DFT results

* BiSbS3 (Cm), two-dimensional (2D) nanosheet, 1 layer: LDA hole effective mass (harmonic mean over directions) 1.359 m₀
* ordered Sn0.5Ge0.5F2 (C222_1): PBE hole effective mass (harmonic mean over directions) 1.480 m₀, polycrystalline shear modulus in the Voigt-Reuss-Hill approximation 6.04 GPa, E_Hill 14.41 GPa, highest Γ-point phonon frequency of the simulation cell 469.3 1/cm, mixing energy relative to SnF2 and GeF2 in the P41212 structure -0.334 meV atom⁻¹, ν_VRH 0.192
* Mg4H2O5 (P-3m1): LDA hole effective mass (harmonic mean over directions) 1.057 m₀
* Ga2ScInO6 (R3): revPBE (remark: doubtful) hole effective mass (harmonic mean over directions) 1.990 m₀
* Ga5InAl2As8 (Cm): LDA hole effective mass (harmonic mean over directions) 0.106 m₀, mixing energy relative to In3Ga5As8 and Al3Ga5As8 in the Cm structure 1.545 meV atom⁻¹
* Ag8S3O (F-43m): PBE+D3(BJ) hole effective mass (harmonic mean over directions) 0.527 m₀
* RbO (Immm): r2SCAN hole effective mass (harmonic mean over directions) 2.691 m₀
* Pt4K2Se3S3 (Cm): PBE (remark: doubtful) hole effective mass (harmonic mean over directions) 1.514 m₀
* TeMoO6 (P4/mmm): LDA (remark: doubtful) hole effective mass (harmonic mean over directions) 1.372 m₀
* ordered Sb2Se1.5Te1.5 (Pm): LDA hole effective mass (harmonic mean over directions) 0.350 m₀
* Li4GeSiS6 (Cm): PBE+D3 hole effective mass (harmonic mean over directions) 1.872 m₀
* Hf4ZrS10 (C2/m): LDA hole effective mass (harmonic mean over directions) 0.615 m₀
* Ti2SnZrBa4O12 (Pmm2): PBE (remark: doubtful) hole effective mass (harmonic mean over directions) 1.214 m₀
* Ge3SnSi2N8 (Pm): PBEsol (remark: doubtful) hole effective mass (harmonic mean over directions) 1.718 m₀
* SnGeSi10 (Pm): optB88-vdW (remark: doubtful: the gap is so narrow that the bands may be inverted) hole effective mass (harmonic mean over directions) 0.208 m₀
* GaIn3Se3S (Pm), two-dimensional (2D) nanosheet, 2 layers: PBE+D3(BJ) hole effective mass (harmonic mean over directions) 2.138 m₀
* WMoSeTe3 (Pmm2): rev-vdW-DF2 (remark: doubtful) hole effective mass (harmonic mean over directions) 0.676 m₀
* InSbSeTe2 (R3m), sheet, 2 layers: LDA (remark: doubtful: the gap is so narrow that the bands may be inverted) hole effective mass (harmonic mean over directions) 0.275 m₀
* ZnHgCd3Te5 (P1): optB88-vdW hole effective mass (harmonic mean over directions) 0.103 m₀
* ordered Ge1.5Sn1.5N4 (C2): PBE hole effective mass (harmonic mean over directions) 1.566 m₀
* β-InSe (P63/mmc): LDA (remark: doubtful: the gap is so narrow that the bands may be inverted) hole effective mass (harmonic mean over directions) 0.088 m₀ [experimental value: InSe (gamma-rhombohedral, R3m): hole mass 0.17 m_e (along c, quoted measured value from earlier work)]
* SnSiS3 (R3c): WC hole effective mass (harmonic mean over directions) 0.341 m₀
* ordered W0.25Mo0.75S2 (Pmm2): r2SCAN hole effective mass (harmonic mean over directions) 0.731 m₀
* Bi2Te2S (R3m), sheet, 1 layer: PBEsol hole effective mass (harmonic mean over directions) 0.645 m₀